At the PBE level, CdHgZnS3 [P3m1] (+6.75% shear strain between [1-100] and [11-20]) shows a calculated minimum direct band gap of 0.452 eV.

According to GLLB-SC, AlGa2N3 [Cmc21] (+2.4% uniaxial strain along [010]) has a calculated minimum direct band gap of 4.109 eV. In experiments on AlGa2N3 (alloy, P63mc), the band gap is 4.09 eV (film, photoluminescence peak).

At the PBE0@PBE level, Pb2BiTaO6 [Amm2] shows a calculated minimum direct band gap of 3.659 eV.

At the HSE06@PBE level, cubic perovskite YAlO3 [Pm-3m] (at 15 GPa) shows a calculated minimum direct band gap of 5.422 eV.

At the PBEsol level, Zn6SSe4Te [P3m1] shows a calculated minimum direct band gap of 0.328 eV.

According to r2SCANh, layered LiCoO2 (+1.5% uniaxial strain along [0001]) has a calculated minimum direct band gap of 3.313 eV.

At the rSCAN level, CsSnBr2I [Amm2] (+1% uniaxial strain along [001]) shows a calculated minimum direct band gap of 0.247 eV. In the lab, unstrained CsSnBr2I (alloy, Pm-3m) shows a band gap of 1.65 eV (optical absorption onset).

According to PBEsol, GaBN2 [R3m] has a calculated minimum direct band gap of 3.311 eV.

According to HSE06@PBE, Cd3F2Br4 [I4/mmm] (at 1.5 GPa) has a calculated minimum direct band gap of 2.974 eV.

At the HSE06 level, Sn3SSe2 [P-3m1] shows a calculated minimum direct band gap of 0.346 eV.

According to revPBE+D3(BJ), wurtzite AlN [P63mc] (+0.5% biaxial strain in the (10-10) plane) has a calculated minimum direct band gap of 4.569 eV. Experimentally, unstrained AlN (wurtzite, P63mc) has a band gap of 6.0 eV (300 K).

At the GW (G₀W₀@PBE) level, Al3PAs2 [I-4m2] (+1.2% uniaxial strain along [001]) shows a calculated minimum direct band gap of 2.522 eV.

At the LAK level, SrAgSH [P4/nmm] shows a calculated minimum direct band gap of 2.135 eV.

At the HSEsol level, vacancy-ordered double perovskite Cs2SnCl6 shows a calculated minimum direct band gap of 3.908 eV. Experiment gives Cs2SnCl6 (Fm-3m) a band gap of 3.9 eV (vacancy-ordered double perovskite).

According to PBE, Sn2HfTiO6 [Amm2] (on the lattice of Pb2HfTiO6) has a calculated minimum direct band gap of 1.961 eV.

According to HSE06@PBE, CdZnSSe [Pmm2] has a calculated minimum direct band gap of 1.935 eV. Experiment gives Cd0.5Zn0.5S0.5Se0.5 (wurtzite, P63mc) a band gap of 2.43 eV (film, 300 K, optical transmission).

According to GW (G₀W₀@PBE), ScCu2GaO4 [P-3m1] has a calculated minimum direct band gap of 2.862 eV.

At the PBE0@PBE level, MgCdTe2 [P-4m2] (-2.4% uniaxial strain along [001]) shows a calculated minimum direct band gap of 2.899 eV.

According to mBJ, HfTiO4 [Pc] has a calculated minimum direct band gap of 4.364 eV.

At the PBEsol level, GeTiO3 [P4mm] (remark: doubtful) shows a calculated minimum direct band gap of 2.591 eV.

According to HSE06@PBE, GeSi3O8 [C2/m] (+1% biaxial strain in the (100) plane) has a calculated minimum direct band gap of 5.712 eV.

At the PBE level, 4H-SiC shows a calculated minimum direct band gap of 3.522 eV. When SiC (3C, F-43m) is measured, the smallest direct gap is 6.0 eV (298 K).

At the HSE06@PBE level, In2Ga6Te3Se5 [P3m1] (at 2 GPa) shows a calculated minimum direct band gap of 1.042 eV.

According to HSE06@PBE, HfSSe [P3m1] has a calculated minimum direct band gap of 2.544 eV.